Q: What does r2SCAN meta-GGA give for SrGeTeO6 (P312)?
A: The formation energy is -1.97 eV/atom.

Q: What does r2SCAN meta-GGA give for AlN4ScSr3 (Pnna)?
A: The magnetic moment is 0.00 μB/atom.

Task: estimate the r²SCAN+U+rVV10 result for Cu7La10O22 (Cmmm).
Answer: magnetic moment 0.00 μB/atom

Q: What does r²SCAN+rVV10 give for Ba2Sc2SnSb (P4/nmm) (remark: the magnetic order is undecided)?
A: The largest atomic moment is 0.61 μB, the magnetisation is 0.00 T, the size of the spin polarisation at Fermi level is 0.00 % and the lead of parallel spins over the best other order is -2 meV per magnetic atom.

Task: estimate the r²SCAN+rVV10 result for Cu2NiReTe4 (Fmm2).
Answer: largest atomic moment 0.66 μB, magnetisation 0.06 T, size of the spin polarisation at Fermi level 83 % and lead of parallel spins over the best other order 22.2 meV per magnetic atom

Q: What does learned potential, on a structure that it relaxed and DFT didn't give for the (001) surface plane of NbO2 (I4_1/amd) (slab: large)?
A: The adsorption energy of H by a learned potential, on a structure that it relaxed and DFT didn't is -0.05 eV.

Q: What does the study of a defect (r²SCAN+rVV10, against HSE06's band edges) give for interstitial H in TlYS2 (R-3m)?
A: The defect's formation energy in mid-gap, under the growth that favours it is 1.80 eV and the formation energy of interstitial H⁺ at the valence-band top is 1.13 eV.

Measurements on B2O3 (P3121) find a formation enthalpy of -1273.5 kJ/mol (hexagonal, 298 K).
Q: What does HSEsol give for B2O3-I?
A: The formation energy is -2.53 eV/atom.

Q: What does r²SCAN+U give for Tl2V2O7 (P21/c)?
A: The bulk modulus is 34 GPa.

Q: What does r2SCAN meta-GGA give for CuScSi (Pnma)?
A: The formation energy is -0.69 eV/atom.

Q: What does r²SCAN+U give for Li3Fe5O8 (P21/m)?
A: The density is 4.69 g/cm³ and the energy above competing phases is 26 meV/atom.

Q: What does r²SCAN+rVV10 give for the (001) surface plane of CsNb3O6 (Cm)?
A: The surface energy is 0.41 J/m2.

Q: What does r2SCAN meta-GGA give for N6RbSc2Ti3 (P-3m1)?
A: The shear modulus is 119 GPa and the Young's modulus is 295 GPa.

Task: estimate the r2SCAN meta-GGA result for Ba4Nb6O19 (I23) (remark: no self-trapped carrier was found).
Answer: electron self-trapping energy 0.00 eV

Q: What does r²SCAN+rVV10 give for CsCuZn12Al2 (P-62m)?
A: The shear modulus is 20 GPa and the Young's modulus is 53 GPa.

In experiments on CMgO3 (R-3c), the volume is 9.30 Å³/atom (diffraction).
Task: estimate the HSE06 hybrid DFT result for magnesite (CMgO3) (R-3c).
Answer: volume 9.3 Å³/atom

Task: estimate the r²SCAN+U+rVV10 result for the (102) surface of Cu(NO3)2 (P41212) (remark: perhaps lowered by a distortion).
Answer: surface energy 0.08 J/m2

Q: What does RPBE give for the (001) surface plane of As5Si7V6 (Cmm2) (slab: large)?
A: The adsorption energy of H by RPBE is -0.21 eV, the adsorption energy of S by RPBE is -0.73 eV and the adsorption energy of H less that of S by RPBE is 0.52 eV.

Q: What does r2SCAN meta-GGA give for BeBr6Pt (P1)?
A: The magnetic moment is 0.00 μB/atom.

Q: What does r2SCAN meta-GGA give for BaN4OSm2W (I4/mcm)?
A: The density is 8.32 g/cm³ and the energy above competing phases is -11 meV/atom.

Q: What does r2SCAN meta-GGA give for K2Mo7NbS16 (P1)?
A: The formation energy is -1.01 eV/atom.

Q: What does the study of a defect in HSE06 (on r²SCAN's structures) give for F substituting for O (F_{O}) in BCsNa2O3 (Pmmn)?
A: The dopant donor level below the conduction-band bottom, by HSE06 is 0.87 eV, the defect's acceptor level by HSE06, above the valence-band top is 4.57 eV and the defect's deepest level by HSE06, from the nearer band edge is 0.87 eV.

Q: What does HSE06 hybrid DFT give for Ca2H6Ru (Fm-3m)?
A: The calculated least direct gap is 3.92 eV.

Q: What does r2SCAN meta-GGA give for the (210) surface of TiSi (P213)?
A: The surface energy is 1.34 J/m2.

Q: What does r²SCAN+rVV10, averaged at 300 K give for Ag3DyTe3 (R-3)?
A: The mean hole mass is 0.42 mₑ.

Task: estimate the r2SCAN meta-GGA result for the (100) surface of YPtSb (F-43m) (remark: may be polar).
Answer: surface energy 1.27 J/m2

Q: What does r2SCAN meta-GGA give for Ni6Ru2Al7Si2 (P-3m1)?
A: The volume is 12.4 Å³/atom.

Task: estimate the HSE06 hybrid DFT result for RbScTe2 (R-3m).
Answer: calculated least direct gap 2.27 eV and calculated band gap with spin-orbit coupling 1.27 eV

Task: estimate the HSE06 hybrid DFT result for Sb2Se2Te (R3m).
Answer: calculated band gap 0.65 eV

Task: estimate the vdW-DF-cx result for ZrTe2 (P-3m1).
Answer: magnetic moment 0.00 μB/atom

Q: What does r2SCAN meta-GGA give for the (116) surface plane of Ga2ZnZr (I4/mmm)?
A: The work function is 4.04 eV.

Q: What does r2SCAN meta-GGA give for Ni7Zn4Te2 (P4mm)?
A: The volume is 13.7 Å³/atom.